DFT results

spinel cadmium indium sulfide / B3LYP / theoretical energy band gap 2.6 eV [expt.: band gap = 2.28 eV (300 K, indirect, absorption)]
CsKMgSe₂ in P4̄m2, no. 115, at 1.5 GPa / HSE06@PBE / theoretical energy band gap 2.6 eV
lanthanum gallate in Pm3̄m, no. 221 / HSE06@PBE / theoretical energy band gap 5.1 eV [expt.: LaGaO3 (orthorhombic perovskite, Pnma): band gap = 4.4 eV]
MgMn₆Sn₆ in P6/mmm, no. 191, spins ferromagnetic / PBEsol / theoretical energy band gap 0.0 eV
Sr₂ZrTiO₆ in P4mm, no. 99 / PBEsol / theoretical energy band gap 2.5 eV
WMoS₄, free-standing 2D crystal, on the lattice of WMoSe4 / PBE0@PBE / theoretical energy band gap 2.2 eV
Ga₂PAs in P3m1, no. 156 / HSE06 / theoretical energy band gap 1.9 eV [expt.: Ga2PAs (alloy, F-43m): band gap = 2.0 eV (300 K)]
GaSbP₂ in P4̄m2, no. 115 / HSE03 / theoretical energy band gap 0.0 eV
TaMoB₄ in Pmmm, no. 47 / PBEsol / theoretical energy band gap 0.0 eV
Ga₆P₅As in P4̄m2, no. 115, -0.5% uniaxial strain along [100] / GLLB-SC / theoretical energy band gap 2.3 eV
magnesium arsenide in P3̄m1, no. 164, on the lattice of Mg3Sb2 / PBE0 / theoretical energy band gap 1.3 eV [expt.: unstrained Mg3As2 (cubic, Ia-3): band gap = 2.6 eV]
huntite-type LaFe₃B₄O₁₂ / HSE06 (remark: not the ground state) / theoretical energy band gap 3.4 eV
orthorhombic NiGe in Pnma, -2.25% uniaxial strain along [100], other dimensions held / PBE / theoretical energy band gap 0.0 eV
Sn₂GeSi₅ in Pm, no. 6, +1.5% biaxial strain in the (100) plane / LDA / theoretical energy band gap 0.0 eV
GeHf₂O₆ in C222, no. 21 / HSE06 / theoretical energy band gap 5.9 eV
In₂GaAlAs₄ in Cm, no. 8 / GLLB-SC / theoretical energy band gap 0.5 eV
GdPd3 in Pm-3m, -0.8% biaxial strain in the (110) plane / PBEsol / theoretical energy band gap 0.0 eV
sodium hydroxide in R3m, no. 160, +1.5% shear strain between [0001] and [11-20] / HSEsol / theoretical energy band gap 5.2 eV
Ti₂PdNiSi₄ in Pm, no. 6, +3.6% uniaxial strain along [001] / r2SCAN / theoretical energy band gap 0.0 eV
Ag₂HOI in Pnma, no. 62 / r2SCAN / theoretical energy band gap 1.7 eV
Nb₄CN₂ in I4/mmm, no. 139, +0.75% biaxial strain in the (001) plane / r2SCAN / theoretical energy band gap 0.0 eV
chalcopyrite silver aluminium selenide, -4.5% biaxial strain in the (100) plane / PBE0@PBE / theoretical energy band gap 2.8 eV [expt.: unstrained AgAlSe2 (I-42d): band gap = 2.55 eV]
graphite (carbon) in P6₃/mmc, no. 194, +1% biaxial strain in the (0001) plane / vdW-DF / theoretical energy band gap 0.0 eV [expt.: unstrained C (graphite, P63/mmc): band gap = 0.0 eV (0 K)]
Ga₂CuIn in P4/mmm, no. 123 / vdW-DF-C09 / theoretical energy band gap 0.0 eV
rock salt lead telluride, +1% biaxial strain in the (001) plane, other dimensions held / GW (G0W0 from PBEsol) / theoretical energy band gap 1.1 eV [expt.: unstrained PbTe (rock-salt, Fm-3m): band gap = 0.3 eV]
Li2TaSbO6 in P4/m, at 3 GPa / HSE06@PBE / theoretical energy band gap 3.5 eV
MgCdHf2O6 in R3, +1.12% shear strain between [0001] and [11-20] / GLLB-SC / theoretical energy band gap 6.2 eV
AgCrS2 in R3m, -4.5% biaxial strain in the (0001) plane / PBEsol / theoretical energy band gap 0.0 eV
β-sodium disulfide in P6₃/mmc, no. 194, -1.5% biaxial strain in the (11-20) plane / GW (G0W0 from PBEsol) / theoretical energy band gap 2.9 eV
NaAgF₂ in P4/mmm, no. 123 / PBEsol / theoretical energy band gap 0.2 eV
Cs₂SnBrClI₄ in I4mm, no. 107, -1.5% biaxial strain in the (001) plane / HSE03 / theoretical energy band gap 1.0 eV
TcN in Fm-3m / PBEsol / theoretical energy band gap 0.0 eV